Ca2CrF6 (space group No. 14)
functional: r²SCAN+U
effective mass mn* for electrons 4° away from the a axis: 28 m_0

PrGeBO5 (space group P31)
functional: r²SCAN
nearest-neighbour B–O distance: 1.45 Å
nearest-neighbour Ge–O distance: 1.72 Å
nearest-neighbour Pr–O distance: 2.40 Å

Ti2NbZn3 (space group No. 123)
functional: r²SCAN
color coordinate L*: 76
a* coordinate in CIELAB color space: 1
CIE 1976 b* coordinate: -3
colour coordinate C* (CIELAB): 3

Ti2PdBi (space group P-3m1)
functional: r²SCAN+rVV10
ρλ along the worst axis: 28.3 ×10⁻¹⁶ Ω m²

Pd6InSb2 (space group No. 189)
functional: r²SCAN
5s orbital population per Sb atom (occupied states): 1.6
EF-referenced center of mass of the occupied Sb 5s partial DOS: -10.18 eV
5p orbital population per Sb atom (occupied states): 3.2
EF-referenced center of mass of the occupied Sb 5p partial DOS: -4.47 eV

RbTlGa2Cl8 (space group No. 148)
functional: r²SCAN+rVV10
electron DOS mass mde: 1.1 m_0
effective density of states in the conduction band at 300 K: 2.8e+19 cm^-3
energy distance from the lowest conduction band to the next: 0.26 eV
effective hole mass: 8.1 m_0
effective hole mass for density of states calculations: 13 m_0
valence band effective density of states Nv at 300 K: 1.2e+21 cm^-3

Li7PtO6 (space group No. 146)
functional: HSE
magnitude of the largest Pt magnetic moment within atomic spheres: 0.39 μB

scheelite-type sodium periodate (space group No. 88)
functional: r²SCAN
sodium electric field gradient (Vzz): -0.025 ×10²¹ V/m²
sodium electric field gradient (EFG) asymmetry parameter: 0.00
magnitude of e²qQ/h at the Na site: 0.062 MHz
highest NQR transition frequency for Na: 0.031 MHz
iodine electric field gradient (Vzz): 1.54 ×10²¹ V/m²
iodine electric field gradient (EFG) asymmetry parameter: 0.00

La3Mg4Rh4 (space group No. 71)
functional: r²SCAN
energy width ΔE of the hyperbolic window: 0.00 eV
absorptive part ε2 of the interband dielectric function averaged from 800 to 2500 nm: 39

YBiSe3 (space group No. 160)
functional: r²SCAN+rVV10
11 component of the elastic stiffness tensor in Voigt notation: 85.4 GPa
12 component of the elastic stiffness tensor in Voigt notation: 24.3 GPa
13 component of the elastic stiffness tensor in Voigt notation: 16.7 GPa
33 component of the elastic stiffness tensor in Voigt notation: 43.4 GPa
44 component of the elastic stiffness tensor in Voigt notation: 14.9 GPa
14 component of the elastic stiffness tensor in Voigt notation: -6.2 GPa

SrMg2Ga4Al (space group No. 166)
functional: r²SCAN
unscreened free-carrier plasma energy ħω_p: 5.67 eV
lowest principal unscreened plasma frequency: 2.79 eV
lowest plasmon energy: 12.49 eV
LSPR quality factor −ε′/ε″ (λ = 633 nm): 0.59
fraction of incident sunlight absorbed by an opaque specimen: 25 %
T_vis of a 10 nm film: 16 %

GdPt2Ge2 (space group No. 129)
functional: r²SCAN
magnetic moment: 0.00 Bohr magnetons per atom

NiCo2F6 (space group No. 136)
functional: r²SCAN+U
3d orbital population per Ni atom (occupied states): 8.1
centre of gravity of the occupied Ni 3d states with respect to the top of the valence band: -2.57 eV
3d orbital population per Co atom (occupied states): 7.1
centre of gravity of the occupied Co 3d states with respect to the top of the valence band: -2.13 eV
2p orbital population per F atom (occupied states): 5.7
centre of gravity of the occupied F 2p states with respect to the top of the valence band: -4.21 eV

BaCaPdSi3 (space group No. 69)
functional: r²SCAN
absorption cross section per particle volume (C_abs/V) for a small sphere immersed in water, 400 to 700 nm: 14 μm²/μm³
absorption cross section per particle volume (C_abs/V) for a small sphere immersed in water, 700 to 1350 nm: 7.2 μm²/μm³

SmRh4B4 (space group No. 137)
functional: r²SCAN
remark: 4f levels left out
computed energy gap: 0.00 eV
observed: band gap = 0 eV (a metal, no gap)

Rh5Pt12Ag (space group No. 12)
functional: r²SCAN
plasma frequency ωp: 4.72 eV
root-mean-square Fermi velocity: 3.28 ×10⁵ m/s
product of resistivity and mean free path: 8.60 ×10⁻¹⁶ Ω m²
smallest principal plasma frequency: 4.11 eV
maximum Drude plasma frequency: 5.06 eV
ρλ product along the best axis: 7.63 ×10⁻¹⁶ Ω m²